{"formula": "NiPS3", "sg": "C2/m", "xc": "PBE+D3", "remark": "D3 may have made this false", "volume [Å³/atom]": 17.6}
{"formula": "BaMnF4", "sg": "Cmc21", "xc": "rev-vdW-DF2", "volume [Å³/atom]": 15.9, "lab value": "volume 15.93 Å³/atom (255 K, diffraction)"}
{"formula": "thorium monosulfide", "sg": "Fm-3m", "xc": "HSEsol", "volume [Å³/atom]": 22.6, "lab value": "volume 22.80 Å³/atom (diffraction)"}
{"formula": "A15 Nb3Sn", "sg": "Pm-3n", "xc": "revPBE+D3", "volume [Å³/atom]": 17.8, "lab value": "volume 18.64 Å³/atom (diffraction)"}
{"formula": "gamma-cuprous bromide", "xc": "r²SCAN", "volume [Å³/atom]": 22.6, "lab value": "volume 23.09 Å³/atom (diffraction)"}
{"formula": "CdCl2-type NiI2", "sg": "R-3m", "xc": "revTPSS", "remark": "it relaxed far from the starting structure", "volume [Å³/atom]": 38.0}
{"formula": "osmium sesquisilicide", "sg": "Pbcn", "xc": "vdW-DF2", "volume [Å³/atom]": 15.3, "lab value": "volume 13.74 Å³/atom (diffraction)"}
{"formula": "Sr2ZnSn2OS6", "sg": "P-42_1m", "xc": "HSEsol", "volume [Å³/atom]": 24.2}
{"formula": "cubic silicon diarsenide", "xc": "HSE", "volume [Å³/atom]": 18.2, "lab value": "volume 18.21 Å³/atom (diffraction)"}
{"formula": "B2 PdAl", "sg": "Pm-3m", "xc": "optB86b-vdW", "volume [Å³/atom]": 14.3}
{"formula": "Hg2SO4", "sg": "P2/c", "xc": "HSE", "volume [Å³/atom]": 17.7, "lab value": "volume 16.61 Å³/atom (diffraction)"}
{"formula": "cubic SrF2", "sg": "Fm-3m", "xc": "GGA-PBE", "volume [Å³/atom]": 16.7, "lab value": "volume 16.26 Å³/atom (diffraction)"}
{"formula": "rutile CrO2", "sg": "P42/mnm", "xc": "LAK", "volume [Å³/atom]": 9.7, "lab value": "volume 9.50 Å³/atom (diffraction)"}
{"formula": "monoclinic double perovskite strontium yttrium niobate", "xc": "GGA-PBEsol", "volume [Å³/atom]": 13.8, "lab value": "volume 14.05 Å³/atom (293 K, diffraction)"}
{"formula": "Li2In2SiSe6", "sg": "Cc", "xc": "rVV10", "volume [Å³/atom]": 26.1, "lab value": "volume 25.07 Å³/atom (296 K, diffraction)"}
{"formula": "indium(III) nitride", "xc": "r2SCAN, at 300 K with vibrations", "volume [Å³/atom]": 15.7, "lab value": "volume 15.39 Å³/atom (diffraction)"}
{"formula": "V2CAs", "sg": "P63/mmc", "xc": "revPBE", "volume [Å³/atom]": 12.1}
{"formula": "YAB (yttrium aluminum borate)", "xc": "r²SCAN", "volume [Å³/atom]": 9.0, "lab value": "volume 9.02 Å³/atom (diffraction)"}
{"formula": "CeWO4Cl", "sg": "Pc", "xc": "r2SCAN+U", "volume [Å³/atom]": 15.9, "lab value": "volume 15.78 Å³/atom (298 K, diffraction)"}
{"formula": "Cs4Ge(P2Se6)2", "sg": "Pca2_1", "xc": "optB88-vdW", "volume [Å³/atom]": 32.0, "lab value": "volume 32.01 Å³/atom (293 K, diffraction)"}
{"formula": "Cs2In2(Te4O10)(TeO3)2", "sg": "P-1", "xc": "HSE06+D3", "volume [Å³/atom]": 17.6, "lab value": "volume 17.95 Å³/atom (298 K, diffraction)"}
{"formula": "mixed-valence perovskite CsAuCl3", "xc": "HSE", "volume [Å³/atom]": 32.5, "lab value": "volume 30.49 Å³/atom (diffraction)"}
{"formula": "δ-caesium lead iodide", "sg": "Pnma", "xc": "optB88-vdW", "volume [Å³/atom]": 45.0, "lab value": "volume 44.51 Å³/atom (295 K, diffraction)"}
{"formula": "barium manganite", "sg": "P6_3mc", "xc": "GGA-PBEsol", "volume [Å³/atom]": 13.1, "lab value": "BaMnO3 (P63/mmc): volume 13.03 Å³/atom (diffraction)"}
{"formula": "calcium iodide", "sg": "P-3m1", "xc": "r²SCAN", "volume [Å³/atom]": 42.7}
{"formula": "rock-salt AgF", "sg": "Fm-3m", "xc": "PBE0", "volume [Å³/atom]": 15.6, "lab value": "volume 14.89 Å³/atom (diffraction)"}
{"formula": "orthorhombic GeS", "sg": "Pnma", "xc": "GGA-PBE", "volume [Å³/atom]": 22.1, "lab value": "volume 20.48 Å³/atom (diffraction)"}
{"formula": "Ba2V2Te2O11", "sg": "P2_1/m", "xc": "optB86b-vdW", "volume [Å³/atom]": 16.1, "lab value": "volume 16.18 Å³/atom (293 K, diffraction)"}
{"formula": "NaBa2Cu3S5", "sg": "C2/m", "xc": "GGA-PBEsol", "volume [Å³/atom]": 20.5, "lab value": "volume 21.12 Å³/atom (150 K, diffraction)"}
{"formula": "chalcopyrite cadmium tin phosphide", "sg": "I-42d", "xc": "HSE", "volume [Å³/atom]": 25.5}
{"formula": "BaFe2Se3", "sg": "Pnma", "xc": "PBE+U", "volume [Å³/atom]": 27.4, "lab value": "volume 25.21 Å³/atom (300 K, diffraction)"}
{"formula": "monazite europium(III) phosphate", "xc": "r2SCAN+D3", "volume [Å³/atom]": 11.8, "lab value": "volume 11.57 Å³/atom (diffraction)"}